First-principles data

Formula & Space group & System & Theory & Remark & Result & experiment \\
\hline
trigonal Sb$_3$GaN$_4$ & P3m1, trigonal & - & LAK & - & electronic DOS in a window of about ±0.2 eV centered on the Fermi energy 0.294 states/eV per atom & - \\
orthorhombic InMgZr$_2$ & Pmmm, orthorhombic & - & PET-OMAD-S (machine-learned potential) & - & K$_0$ 84 GPa & - \\
tetragonal CuLaSr$_2$ & P4mm, tetragonal & constrained to the Ca$_2$LaCu lattice & PBEsol & - & electronic DOS in a window of about ±0.2 eV centered on the Fermi energy 1.245 states/eV per atom; average v$_F$ 2.350 10⁵ m/s; free-carrier plasma energy averaged over all directions 3.079 eV; ω$_p$ (basal plane) 3.323 eV; intraband plasma frequency ω$_p$ (E ∥ c) 2.523 eV; directionally averaged resistivity–mean free path product 15.25 10⁻¹⁶ Ω m² & - \\
rhombohedral KCsClI & R3m, rhombohedral & - & LDA & - & atomic volume 37.8 A^3/atom & - \\
Eu2Mg4AgAu & Amm2 & - & r2SCAN & - & K$_0$ 41 GPa & - \\
HfTiGe2 & R-3m & - & PBEsol & - & ΔE$_f$ -0.58 eV per atom & - \\
In5SnSb3Te & P1 & -3.6% uniaxial strain along [010] & PET-OMat-S (machine-learned potential) & - & lowest optical phonon frequency at Γ (imaginary shown as negative) 42.08 cm⁻¹ & - \\
hexagonal magnesium boronitride (Mg$_3$BN$_3$) & P6$_3$/m, hexagonal & at 9 GPa & HSE06 & - & calculated smallest valence-to-conduction band gap at the same k-point 4.094 eV & - \\
rhombohedral magnesium carbodiimide (MgCN$_2$) & R$\bar{3}$m, rhombohedral & -0.8% [11$\bar{2}$0] uniaxial strain & PBEsol & - & energy difference ΔE with respect to the unstrained lattice 0.309 meV per atom; uniaxial stress σ (positive in tension) -0.974 GPa & - \\
hexagonal hydrogen chloride (HCl) & P6$_3$mc, hexagonal & - & PET-OMat-S (machine-learned potential) & - & atomic volume 25.3 A^3/atom & HCl (Cmc21): volume = 19.77 Å³/atom (diffraction) \\
tetragonal Pt$_3$YP & P4mm, tetragonal & - & r2SCAN+SOC & - & atomic volume 17.3 A^3/atom & - \\
tetragonal SnMg$_2$GeAs$_4$ & I$\bar{4}$, tetragonal & constrained to the Cd$_2$SnGeAs$_4$ lattice & r2SCAN & - & calculated smallest valence-to-conduction band gap at the same k-point 0.981 eV & - \\
Fe8In & I4/mmm & - & LDA & doubtful: it includes the strain energy of another functional's geometry & ΔE$_f$ 0.20 eV per atom & - \\
rhombohedral NiCaF$_6$ & R$\bar{3}$, rhombohedral & +1.5% [1$\bar{1}$00] uniaxial strain & r2SCAN & - & ε(0) 5.6 & - \\
TaHfWMo & F-43m & - & mBEEF & - & electronic DOS in a window of about ±0.2 eV centered on the Fermi energy 1.081 states/eV per atom; average v$_F$ 5.809 10⁵ m/s & - \\
monoclinic BiSbGeO$_5$ & Cm, monoclinic & - & r2SCAN & - & relative permittivity ε$_r$ (electronic contribution, averaged over directions) 4.708; directionally averaged long-wavelength refractive index 2.170 & - \\
monoclinic SnTiSe$_4$ & C2/m, monoclinic & ε$_{biax}$ = +1.2% in the (100) plane & rVV10 & - & distance from tin to the furthest atom in its first coordination sphere 2.834 Å; out-of-plane strain normal to (100) -1.580 % & - \\
cubic AlGaCuNi & F$\bar{4}$3m, cubic & - & PBEsol & - & elastic tensor component C$_{44}$ 100.7 GPa; free-carrier plasma energy averaged over all directions 7.396 eV; directionally averaged resistivity–mean free path product 9.462 10⁻¹⁶ Ω m²; isotropic Poisson ratio (VRH) 0.359 & - \\
CuCNSe & R3m & - & PBEsol & - & average electron effective mass 0.48 m_e & - \\
triclinic CdAgCuGeS$_2$Te$_2$ & P1, triclinic & - & LDA & - & ΔE$_f$ -0.24 eV per atom & - \\
tetragonal CaPbF$_4$ & P4/mmm, tetragonal & - & PET-MAD-S 1.6+D3(BJ) (machine-learned potential) & - & elastic tensor component C$_{44}$ 25.65 GPa; isotropic Poisson ratio (VRH) 0.328; longitudinal sound speed in the polycrystalline material 4.511 km s⁻¹; aggregate shear-wave velocity V$_S$ 2.282 km s⁻¹; θ$_D$ from elastic constants 307.0 K & - \\
rhombohedral AlCdPSe & R3m, rhombohedral & - & PET-OMAD-S (machine-learned potential) & without LO-TO splitting & top zone-centre optical mode 404 cm⁻¹ & - \\
tetragonal Ru$_2$SrGeAs & I4mm, tetragonal & ε$_{biax}$ = +3% in the (001) plane & r2SCAN & - & calculated band gap 0.00 eV & - \\
monoclinic LiK$_2$F$_3$ & C2/c, monoclinic & - & LDA & doubtful: it includes the strain energy of another functional's geometry & alloy formation enthalpy from the Fm$\bar{3}$m parent compounds KF and LiF 121.9 meV per atom & - \\